Calculated properties

compound & space group & system & method & remark & result & lab value \\
\hline
As$_{4}$Se$_{4}$BrClI$_{2}$ & - & 2D sheet, ε = +2.25% along the shortest lattice translation, zero transverse strain & TPSS & doubtful: the k-points may have missed a band edge, or a crossing of bands & mean electron effective mass 0.38 electron masses & - \\
CsSrI3 & Pm-3m & - & AM05 & - & volume 50.7 Å³ per atom & - \\
PbSn$_{4}$Te$_{5}$ (lead tin telluride) & I4/mmm & - & PET-OMAD-S (machine-learned potential) & - & formation energy -0.31 eV per atom & - \\
ordered AlSb$_{0.5}$As$_{0.5}$ & P$\bar{4}$m2 & - & LDA & - & transverse speed of sound in a polycrystal 2.939 km/s; elastic Debye temperature 330.3 K & - \\
AlB5As6 & Amm2 & at 2 GPa & PBE+D3(BJ) & doubtful & density of states within about 0.4 eV of the Fermi level 0.096 states/eV per atom & - \\
NiPd$_{3}$Ge$_{4}$ (nickel palladium germanide) & Pm & +1.2% (001) biaxial strain & PBEsol & - & longest distance from Pd to its first shell of neighbours 2.965 Å; strain normal to the (001) plane -1.359 % & - \\
Ba$_{2}$YNbO$_{6}$ (barium yttrium niobium oxide) & Fm$\bar{3}$m & - & LDA & doubtful & hole mass (harmonic mean over directions) 1.373 m_e & - \\
ordered Si$_{0.5}$Ge$_{0.5}$ & P$\bar{6}$m2 & +2.4% (10$\bar{1}$0) biaxial strain & GFN1-xTB (tight binding) & without LO-TO splitting & highest zone-center phonon frequency 415 cm⁻¹ & Si0.5Ge0.5 (diamond-type random alloy, Fd-3m): highest zone-centre phonon = 490 cm⁻¹ (film, 300 K, Raman scattering) \\
Ge$_{3}$Sb$_{2}$S$_{3}$Te$_{3}$ & Cm & -0.75% (100) biaxial strain & SevenNet-l3i5 (machine-learned potential) & - & energy relative to the unstrained cell 0.534 meV/atom; mean in-plane stress, positive in tension -0.398 GPa & - \\
CoNiC2 & P4/mmm & - & LDA & - & net magnetic moment 0.20 μB per atom & - \\
ordered CaCl$_{1.5}$Br$_{0.5}$ & P3m1 & - & PBE+D4 & - & formation energy -2.51 eV per atom & - \\
BaFe$_{2}$Te$_{3}$ (barium iron telluride) & Cmcm & - & LDA & doubtful & formation energy -0.45 eV per atom & - \\